DFT results

A15 PtMo₃ (space group #223), at 20 GPa | mBEEF | volume per atom 14 Å³ per atom [experimental value: PtMo3 (Pm-3n) at ambient pressure: volume 15.50 Å³/atom (diffraction)]
Cd₃MgO₄ (space group #65), P2/m order | r²SCAN+D4 | energy difference ΔE with respect to the Cmmm ordered configuration 0.000 meV/atom
PbCuHf (space group #194), on the lattice of HfCuSn | r²SCAN+rVV10 | density of electronic states g(E) within roughly 0.2 eV on either side of the Fermi level 0.305 states/eV per atom
Sn₃Ge₂Si₇ (space group #156), -2% biaxial strain in the (11-20) plane | HISS+SOC | calculated bandgap 0.6 eV
Al₂Ga₄As₃Sb₃ (space group #156), +1.5% biaxial strain in the (0001) plane | HSE06 hybrid DFT | calculated smallest direct gap 0.263 eV
Zr₄MgSr₃O₁₂ (space group #111) | SevenNet-l3i5 (machine-learned potential) | volume per atom 14 Å³ per atom
C₈H₆As₂O₂Te₄ (space group #2), at 1.5 GPa | HSE06+D3(BJ) | calculated bandgap 0.0 eV
Sr2ZnPBi (space group Cmc21) | DFT (PBEsol) | volume per atom 28 Å³ per atom
Sn₄CuAg₄Au (space group #6), +2% biaxial strain in the (001) plane | DFT (PBEsol) (remark: doubtful) | density of electronic states g(E) within roughly 0.2 eV on either side of the Fermi level 0.321 states/eV per atom
VRh₃As₄ (space group #6) | MACE-MPA-0 (machine-learned potential) (remark: without LO-TO splitting) | maximum zone-center phonon frequency (no LO-TO splitting) 253 cm^-1
Cu₂W₃Ta (space group #65), -3% uniaxial strain along [010] | r2SCAN meta-GGA | volume per atom 15 Å³ per atom
Ni₃PtBa₂ (space group #166), -1% uniaxial strain along [0001] | DFT (PBEsol) | density of electronic states g(E) within roughly 0.2 eV on either side of the Fermi level 0.482 states/eV per atom | E(ε) − E(0) 0.467 meV/atom | σ (uniaxial, tension positive) -0.911 GPa